1. ordered Sn0.25Si0.25Ge0.5 [Pm, monoclinic], -1% axial strain in the [001] direction: LDA calculated VBM–CBM gap 0.00 eV
2. cubic spinel copper chromite: HSE06 calculated VBM–CBM gap 0.00 eV
3. Mn3PtCu2Sb3 [P3m1]: r²SCAN calculated VBM–CBM gap 0.00 eV
4. Rh2NiCu2Al5 [C2/m, monoclinic], -1.6% axial strain in the [010] direction: PBEsol calculated VBM–CBM gap 0.00 eV
5. SnGeO2 [P4/nmm], +0.75% biaxial strain in the (001) plane: rVV10 calculated VBM–CBM gap 1.13 eV
6. ordered LiTa0.5Nb0.5O3 [C2, monoclinic], -1.5% (001) biaxial strain: HSE06@PBE calculated VBM–CBM gap 5.56 eV
7. antifluorite beryllium carbide, -2.25% axial strain in the [111] direction: HSE06@PBE calculated VBM–CBM gap 1.87 eV
8. SnPtS4 [P-3m1], +2% biaxial strain in the (0001) plane, other dimensions held: HSE06 calculated VBM–CBM gap 1.17 eV
9. silver bismuth selenide [P3m1, trigonal]: GW (G₀W₀@PBE) calculated VBM–CBM gap 1.52 eV [expt.: AgBiSe2 (P-3m1): band gap = 0.6 eV (at an unstated temperature)]
10. SrCaAsI [Pmm2, orthorhombic], -0.5% (001) biaxial strain: HSE03 calculated VBM–CBM gap 1.16 eV
11. Cu3AsSe4 [I-42m, tetragonal]: r²SCAN calculated VBM–CBM gap 0.00 eV [expt.: band gap = 0.88 eV (298 K)]
12. α′-Ag3In [Pm-3m]: revPBE calculated VBM–CBM gap 0.00 eV
13. ScInYN3 [P-3m1]: HSE06 calculated VBM–CBM gap 1.61 eV
14. Sr2TiSnO6 [I4/m], +3% uniaxial strain along [110], other dimensions held: HSE03 calculated VBM–CBM gap 3.91 eV
15. Pb2GaSbO6 [P4/mmm, tetragonal]: HSE06@PBE calculated VBM–CBM gap 1.72 eV
16. InTaCl8 [P2, monoclinic], using the LuTaCl8 cell parameters: PBEsol calculated VBM–CBM gap 2.04 eV